Calculated properties

[r²SCAN] F6 Pb1 W1 (Fm-3m), on the lattice of CaWF6 (remark: doubtful: the average over energy may be far from the value at the Fermi level itself, and can even change the other way): density of states within about 0.2 eV of the Fermi level = 1.920 states/eV per atom
[GGA-PBEsol] In1 Rh2 Sn3 (Fmm2): longitudinal speed of sound in a polycrystal = 4.535 km/s, transverse speed of sound in a polycrystal = 2.399 km/s, elastic Debye temperature = 297.6 K
[evGW@r²SCAN] strontium thioaluminate (I422): calculated band gap = 5.99 eV
[GGA-PBEsol] Ag1 Cu1 La1 Zn3 (Amm2): volume = 17.5 Å³ per atom
[GGA-PBEsol] SnGe4C (P3m1): elastic constant C33 = 156.3 GPa, elastic constant C44 = 34.19 GPa, Poisson's ratio (Hill average) = 0.284, Vickers hardness (empirical estimate) = 5.297 GPa, longitudinal speed of sound in a polycrystal = 4.566 km/s, transverse speed of sound in a polycrystal = 2.510 km/s
[HSE06] δ′-niobium mononitride, +1% biaxial strain in the (11-20) plane: volume = 10.6 Å³ per atom [experimental value: unstrained NbN (P63/mmc): volume 10.55 Å³/atom (diffraction)]
[mBEEF] C5 Nb1 Si3 Ta1 (P3m1), at 6 GPa: volume = 11.5 Å³ per atom
[HSE06] Ga2 Ir1 (Immm): density of states within about 0.2 eV of the Fermi level = 0.141 states/eV per atom, shear modulus (Hill average) = 107.4 GPa, Young's modulus (Hill average) = 271.9 GPa, Poisson's ratio (Hill average) = 0.266, longitudinal speed of sound in a polycrystal = 5.116 km/s, transverse speed of sound in a polycrystal = 2.890 km/s
[GGA-PBEsol] Ge1 Si1 (P21), -3% uniaxial strain along [100]: calculated band gap = 0.55 eV [experimental value: Si0.5Ge0.5 (alloy, amorphous): optical gap 1.45 eV (film, hydrogenated a-Si,Ge:H, about 50 at.% Ge, glow discharge, Tauc plot)]
[HSE06] Ca3 O4 Sr1 (Cmmm): volume = 14.7 Å³ per atom
[r²SCAN+rVV10] β-PbO (Pbcm): volume = 19.2 Å³ per atom [experimental value: volume 19.08 Å³/atom (diffraction)]
[r²SCAN] B1 Bi1 Ga3 P3 (Amm2): density = 5.330 g/cm³, mean distance to the nearest neighbour = 2.216 Å, lattice constant a = 3.861 Å, lattice constant b = 7.666 Å, lattice constant c = 10.99 Å, mean distance from the Bi site to its 4 nearest neighbours = 2.520 Å
[GGA-PBEsol] Mg2SbN (R-3m), on the lattice of Mg2BiN: lowest optical phonon at the zone centre (negative if imaginary) = 42.89 cm⁻¹
[GGA-PBEsol] La2Mn2O3Te2 (I4/mmm), -0.8% biaxial strain in the (100) plane: net magnetic moment = 0.00 μB per atom
[HSE06] Cs1 F1 H1 (C2/m), at 4.5 GPa: calculated smallest direct gap = 7.375 eV
[rVV10] 2H-NbS2 (P63/mmc), +2.25% shear strain between [1-100] and [0001]: density of states within about 0.2 eV of the Fermi level = 0.960 states/eV per atom, energy relative to the unstrained cell = 0.438 meV/atom, shear stress = 0.311 GPa
[PET-MAD-S 1.6 (machine-learned potential)] Zr2InAl (P4/mmm): elastic constant C44 = 74.26 GPa, Poisson's ratio (Hill average) = 0.264, longitudinal speed of sound in a polycrystal = 4.984 km/s, transverse speed of sound in a polycrystal = 2.821 km/s, elastic Debye temperature = 340.9 K
[rVV10] Hf1 S3 Se3 V2 (P3m1): density of states within about 0.2 eV of the Fermi level = 0.463 states/eV per atom, spin polarisation near the Fermi level = 79.61 %, shear modulus (Hill average) = 21.73 GPa, Young's modulus (Hill average) = 55.08 GPa, elastic constant C11 = 106.9 GPa, elastic constant C12 = 35.44 GPa
[GGA-PBEsol] Bi1 Lu1 O4 (C2/c): volume = 12.6 Å³ per atom
[GGA-PBEsol] In4NAs3 (Amm2): lowest optical phonon at the zone centre (negative if imaginary) = 34.89 cm⁻¹
[PET-OMat-S (machine-learned potential)] Al1 Ca1 Pd2 (Pmmn): formation energy = -0.76 eV per atom
[r²SCAN] As1 Ba3 Br2 Sb1 Sr1 (Pm): highest zone-centre vibration of the computed cell = 140.5 cm⁻¹, energy of mixing from Sr4AsSbBr2 and Ba4AsSbBr2 in the P2/m structure = 8.329 meV/atom
[PET-OMat-S+D3(BJ) (machine-learned potential)] As1 In4 P1 Sb2 (Pmm2), +1% biaxial strain in the (001) plane: energy relative to the unstrained cell = 1.119 meV/atom, mean in-plane stress, positive in tension = 0.567 GPa
[GGA-PBEsol] Ga1 Pt2 Sb1 Zr2 (I-42d), +0.8% uniaxial strain along [110] (remark: without LO-TO splitting): highest zone-center phonon frequency = 234 cm⁻¹
[PET-OMat-S (machine-learned potential)] Ag1 Ga1 Hg2 S4 (I-42m) (remark: without LO-TO splitting): highest zone-center phonon frequency = 309 cm⁻¹
[HISS+SOC] At1 O6 Rb1 Sr2 (R-3): volume = 17.5 Å³ per atom
[HSE12s] Ag2Zn (I4/mmm), +1.2% biaxial strain in the (100) plane: density of states within about 0.2 eV of the Fermi level = 0.244 states/eV per atom, mean Fermi velocity = 13.44 10⁵ m/s, energy relative to the unstrained cell = 1.073 meV/atom, mean in-plane stress, positive in tension = 0.725 GPa
[rVV10] SnSTe (P3m1): formation energy = -0.21 eV per atom
[PBE0-1/3] HgZn4STe4 (I-4): calculated smallest direct gap = 2.940 eV, shear modulus (Hill average) = 24.60 GPa, Young's modulus (Hill average) = 63.85 GPa, elastic constant C11 = 80.03 GPa, elastic constant C12 = 35.53 GPa, elastic constant C13 = 41.96 GPa
[PET-OMat-S (machine-learned potential)] Al1 Ni2 Pd1 (P4/mmm), -1% uniaxial strain along [001]: volume = 12.5 Å³ per atom
[r²SCAN+rVV10] Co7 Cu1 (Fm-3m): net magnetic moment = 1.62 μB per atom
[SevenNet-l3i5 (machine-learned potential)] Cs2ZnSn (Cmcm) (remark: doubtful: it relaxed to a cell whose proportions differ from the given one's by over 8%): formation energy = -0.15 eV per atom